Simulation summary

Crystal & Space group & Case & Functional & Remark & V/N [Å³/atom] & experimental value \\
\hline
SrCuPbO$_{4}$ & I4mm & - & SevenNet-l3i5 (machine-learned potential) & - & 13.5 & - \\
CdCl$_{2}$ & P4$_{2}$/nmc & - & DFT-LDA & doubtful: it relaxed to a cell whose proportions differ from the given one's by over 8% & 22.0 & CdCl2 (R-3m): volume = 24.94 Å³/atom (diffraction) \\
La2YScO6 & Amm2 & - & PET-MAD-S 1.6 (machine-learned potential) & - & 15.0 & - \\
CaAl2Si2-type BaCd2As2 & P-3m1 & - & PET-OMat-S (machine-learned potential) & - & 28.5 & - \\
t-Se & - & at 1.5 gigapascals & PBE+D3(BJ) & - & 23.2 & Se (P3121) at ambient pressure: volume = 27.26 Å³/atom (diffraction) \\
CrTiCN & Cm & at 1.5 gigapascals & DFT (PBEsol) & - & 8.9 & - \\
WMoAl10 & P312 & at 4 GPa & EAM (force field) & - & 16.1 & - \\
rock-salt SnSe & Fm$\bar{3}$m & -0.75% uniaxial deformation along [001] & r2SCAN meta-GGA & - & 27.0 & unstrained SnSe (Fm-3m): volume = 27.27 Å³/atom (diffraction) \\
TiNbRu2 & P4/mmm & - & DFT (PBEsol) & - & 14.7 & - \\
SnSi$_{6}$C$_{7}$ & I$\bar{4}$m2 & -1% (001) biaxial strain & PET-OMat-S (machine-learned potential) & - & 11.1 & - \\
NaSmS$_{2}$ & R$\bar{3}$m & - & PET-OMat-S (machine-learned potential) & - & 24.1 & - \\
CdHgZnTe$_{3}$ & P1 & ordered Cm structure with 71% unlike-atom pairs & PET-OMat-S (machine-learned potential) & - & 34.1 & - \\
RuCo$_{2}$Si$_{6}$ & P$\bar{3}$m1 & - & DFT (PBE) & - & 13.6 & - \\
WPt$_{6}$Al$_{6}$ & Cm & -3% (001) biaxial strain & PET-OMat-S (machine-learned potential) & - & 15.9 & - \\
brookite TiO2 & Pbca & +3% biaxial strain in the (100) plane & GFN1-xTB (tight binding) & - & 9.9 & unstrained TiO2 (Pbca): volume = 10.72 Å³/atom (diffraction) \\
LaScO$_{3}$ & I4/mcm & - & r2SCAN meta-GGA & - & 13.2 & LaScO3 (Pnma): volume = 13.31 Å³/atom (diffraction) \\
Cu$_{3}$TeS$_{3}$Cl & R3m & - & PET-OMat-S (machine-learned potential) & - & 20.4 & volume = 20.34 Å³/atom (293 K, diffraction) \\
Pb$_{2}$ZrTiO$_{6}$ & P4mm & - & SevenNet-0 (machine-learned potential) & - & 14.4 & - \\
SnSi$_{2}$O$_{6}$ & C2 & -2% uniaxial deformation along [100] & PET-OMAD-S (machine-learned potential) & - & 14.0 & - \\
GeSiO4 & P63 & -0.5% biaxial strain in the (0001) plane & DFT (PBE) & - & 16.9 & - \\
Fe$_{4}$Co$_{3}$Ni & P4/mmm & - & EAM (force field) & - & 11.4 & - \\
BaAl$_{2}$HfO$_{6}$ & I$\bar{4}$2m & - & MACE-MPA-0+D3(BJ) (machine-learned potential) & - & 10.9 & - \\
CuFeSe2 & R-3m & started as C2/m & PET-OMat-S (machine-learned potential) & - & 16.9 & CuFeSe2 (P-42c): volume = 21.12 Å³/atom (diffraction) \\
CaCuAlSb2 & P3m1 & - & SevenNet-0 (machine-learned potential) & - & 26.3 & - \\
Ti$_{4}$TaW$_{3}$C$_{4}$ & Cm & - & PET-MAD-S 1.6 (machine-learned potential) & - & 12.7 & - \\
RbCl & Pm-3m & +2.4% biaxial strain in the (110) plane & RPBE & - & 37.1 & unstrained RbCl (Fm-3m): volume = 35.63 Å³/atom (diffraction) \\
face-centered cubic Co & - & - & MEAM (force field) & - & 11.1 & volume = 11.13 Å³/atom (291 K, diffraction) \\
Fe$_{5}$B$_{2}$Si & I4/mcm & - & DFT (PBEsol) & - & 9.4 & - \\
PbGeSi$_{10}$ & Cm & - & MACE-MPA-0 (machine-learned potential) & - & 22.1 & - \\
TiPdGe & P$\bar{6}$2m & - & SevenNet-0 (machine-learned potential) & - & 16.0 & volume = 15.52 Å³/atom (293 K, diffraction) \\
γ-TiAl & P4/mmm & -2% uniaxial strain along [100] & MACE-MPA-0 (machine-learned potential) & - & 16.0 & - \\
Zn$_{2}$SnGeO$_{6}$ & R3 & - & MACE-MPA-0+D3(BJ) (machine-learned potential) & - & 10.6 & - \\